When hexagonal LiO (P63/mmc) (-1.5% uniaxial strain along [1-100]) is calculated with hybrid DFT (HSE06), the computed direct band gap is 4.609 eV, the directional harmonic mean hole mass ⟨1/mh*⟩⁻¹ is 2.687 m0, the median energy of optical transitions is 12.92 eV, the E_strained − E_unstrained is 0.969 meV atom⁻¹ and the σ_uniaxial (tensile > 0) is -2.349 GPa. When unstrained LiO (P63/mmc) is measured, the optical gap is 3.0 eV (powder, 295 K, UV/Vis diffuse reflectance).
When Ga3N4Sb (Cm) is calculated with hybrid DFT (HSE06), the computed direct band gap is 2.589 eV.
When ordered CdS0.2Te0.8 (Imm2) is calculated with DFT (r2SCAN), the computed direct band gap is 0.955 eV.
We ran hybrid DFT (HSE06) on trirutile F6Li2Ti (+2.4% biaxial strain in the (100) plane, other dimensions held) and found that its computed direct band gap is 6.680 eV.
When Al3GaP2Sb2 (Cm) (+1% biaxial strain in the (001) plane) is calculated with AM05, the computed direct band gap is 0.351 eV.
When Br2I2Li2Zn (P1) is calculated with MVS, the computed direct band gap is 4.818 eV.
We ran hybrid DFT (HSE06) on SrTiSb2O8 (C2/c) and found that its computed direct band gap is 3.892 eV.
When C6H14Fe2N4O4S2 (P-1) is calculated with r2SCAN+D3(BJ), the computed direct band gap is 1.753 eV.
When C14H4S12 (P-1) (+2.4% biaxial strain in the (010) plane) is calculated with mBEEF, the computed direct band gap is 1.619 eV.
We ran LC-ωPBE on ITe2 (C2/m) (+6.75% shear strain between [001] and [010]) and found that its computed direct band gap is 5.580 eV.
We ran HISS+SOC on F6HfLi2 (P-31m) and found that its computed direct band gap is 11.21 eV.
We ran RS-DDH on Mg4O16Te3W (C2) (-1% biaxial strain in the (001) plane) and found that its computed direct band gap is 5.123 eV.
We ran PBE0 on YTiTaO6 (P-31c) and found that its computed direct band gap is 5.911 eV.
We ran sX-LDA on B1 BaO (+3% shear strain between [001] and [110]) and found that its computed direct band gap is 2.835 eV, its E_strained − E_unstrained is 2.066 meV atom⁻¹ and its shear stress is 1.121 GPa. Measurements on unstrained BaO (NaCl type, Fm-3m) find a smallest direct gap of 3.98 eV (single crystal, 2 K, direct gap at X point).
When C6H4BClF3PO2 (C2/c) is calculated with N12-SX, the computed direct band gap is 4.172 eV.
We ran LC-ωPBE on Cu2Se3Si (Cc) (+4.5% biaxial strain in the (100) plane) and found that its computed direct band gap is 5.668 eV and its median energy of optical transitions is 9.936 eV.
We ran M05 on Hg6PbS8Zn (Pm) and found that its computed direct band gap is 2.644 eV.
When BaZrTiO5 (C2/c) (on the lattice of BaZrGeO5) is calculated with hybrid DFT (HSE06), the computed direct band gap is 5.249 eV and the median energy of optical transitions is 9.733 eV.
We ran DD-r2SCANH on O10Sr4Zr3 (I4/mmm) and found that its computed direct band gap is 6.004 eV.
When beta-B2O3 (Cmc21) is calculated with DFT-LDA, the computed direct band gap is 8.622 eV.
When an ultrathin sheet of BiInSnTe4 is calculated with hybrid DFT (HSE06), the computed direct band gap is 1.073 eV.
We ran HSEsol on Cu3La3Sb4 (I-43d) and found that its computed direct band gap is 0.603 eV and its median energy of optical transitions is 2.452 eV.
We ran DFT (PBEsol) on Al5As4InP2 (P3m1) (-1% biaxial strain in the (0001) plane) and found that its computed direct band gap is 1.107 eV.
When N2PbZr (R-3m) is calculated with M08-HX, the computed direct band gap is 4.159 eV.